Simulation summary

r²SCAN predicts that the (110) face of beta-platinum(IV) oxide (space group Pnnm) (t_film = 12.7 Å) has a work function of 7.01 eV.
LDA gives BaY2Ag3 intermetallic (space group P4/mmm) (remark: doubtful: it includes the strain energy of another functional's geometry) a ΔE_f of -0.27 eV atom⁻¹.
SG4 predicts that a neutral Au vacancy (4-fold site) in LaAu2Ge2 (space group P4/nmm) (30-atom cell, from the pure elements) (remark: doubtful: it includes the strain energy of another functional's geometry) has an energy of formation of 1.41 eV.
HSE06 gives the (11-20) surface of SrIrCuZn (space group R3m) (8.6 Å film) a work function of 3.39 eV.
PBEsol+U gives the uranium chromium oxide UCrO4 (space group P21/c) a maximum atom-resolved spin moment of 2.706 μ_B.
r²SCAN predicts that a neutral H interstitial defect in Zr4SnC2Sb (space group P-6m2) (simulation box of 32 atoms) has an average DOS within approximately ±0.4 eV of the Fermi level of 0.400 states/eV per atom.
r²SCAN predicts that A15 tantalum metal has a mean atomic volume of 18.5 Å^3/atom. In experiments on Ta (P-421m), the volume is 18.41 Å³/atom (diffraction).
LDA gives the (110) face of SrAu3Sn2 intermetallic (space group C2/m) (t_film = 9.2 Å) (remark: doubtful: it includes the strain energy of another functional's geometry) a surface energy of 1.03 J/m2.